cubic CaPtSi (P213), (111) face / DFT (r2SCAN) / surface formation energy 1.3 J/m2
tetragonal BaSe3 (P-421m) / r²SCAN+rVV10 / formation energy from the elements -1.3 eV per atom
cubic InP (F-43m) / DFT (r2SCAN) / r2SCAN high-frequency relative permittivity 9.73; vs experiment: electronic permittivity = 9.61 (cubic)
triclinic Sr6Nb2O11 (P1), (012) face / DFT (r2SCAN) / surface formation energy 1.0 J/m2
tetragonal Mg4TeSe2S (P-4m2), (100) face / r²SCAN+rVV10 / surface formation energy 0.6 J/m2
tetragonal Ta5Mo4Fe (P4/mmm) / DFT (r2SCAN) (remark: the magnetic order is undecided) / site magnetic moment (max.) 1.82 μ_B / Js 0.00 T / spin polarization ratio at the Fermi energy (absolute value) 0.00 % / min(E_non-FM) − EFM -2 meV per magnetic atom
monoclinic Sr8YMn15Sb16 (Cm) / r²SCAN+rVV10 / atomic volume 28 Å^3/atom
monoclinic SrGa2As2 (P2/m) / DFT (r2SCAN) / calculated electronic band gap 0.6 eV
MgBeTe2 (I-42d) / hybrid DFT (HSE06) / calculated Eg (direct) 2.87 eV / calculated band gap including spin-orbit coupling 2.58 eV
AlGeO3 (P-31m) / r²SCAN+rVV10 / atomic volume 12 Å^3/atom
tetragonal Co6AlGe (P4/mmm) / DFT-PBEsol / magnetic moment per atom 1.0 μ_B/atom
tetragonal CaGeN (P4/nmm) / HSE06 (on a learned potential's structures, which DFT didn't relax again where its forces were small, with any size correction from that potential's own relaxations, and in HSE06's lattice) / Em (Cu_i, lowest-barrier path, HSE06) 1.413 eV
LaCrO3 (Pnma) / r²SCAN+U / formation energy from the elements -3.2 eV per atom; vs experiment: formation enthalpy = -1536 kJ/mol (298.15 K, from solid-state cell emf measured at 875-1175 K)
rhombohedral InSiSe3 (R-3) / hybrid DFT (HSE06) / calculated Eg (direct) 1.97 eV / calculated band gap including spin-orbit coupling 1.54 eV
orthorhombic NaSbO2 (Pbca) / hybrid DFT (HSE06) / calculated Eg (direct) 4.60 eV / calculated band gap including spin-orbit coupling 4.35 eV
triclinic Gd3Mo6SbO24 (P1) / hybrid DFT (HSE06) / calculated electronic band gap 3.7 eV
tetragonal HfCu (P4/nmm), (001) face / RPBE (remark: on (001), next to Cu and Hf) / E_ads(dissociated O2, adjacent fragments, RPBE) -6.57 eV
orthorhombic ErBiO3 (Ibca) / DFT (r2SCAN) (remark: 4f moments left out) / magnetic moment per atom 0.0 μ_B/atom
monoclinic TaNb4C4 (Cm), (151) face / DFT (r2SCAN) / surface formation energy 2.0 J/m2
trigonal Sc2Pd3Sn (P-3m1) / DFT (r2SCAN) / formation energy from the elements -0.9 eV per atom
BiAl(BO3)2 (R-3) / DD-r²SCANH with spin-orbit coupling / DD-r2SCANH minimum direct gap minus fundamental gap 0.16 eV
Ruddlesden-Popper Ca3Ti2O7, (010) face / DFT (r2SCAN) (remark: perhaps lowered by a distortion) / surface formation energy 1.0 J/m2
ZrInSn (Cmcm) / r²SCAN, at 300 K with vibrations / vibrationally corrected r²SCAN volume at room temperature 22.99 Å^3/atom
orthorhombic NdNiSn (Pnma), neutral nickel vacancy (VNi), at the Ni-rich extreme / DFT (r2SCAN) / ΔEf 0.9 eV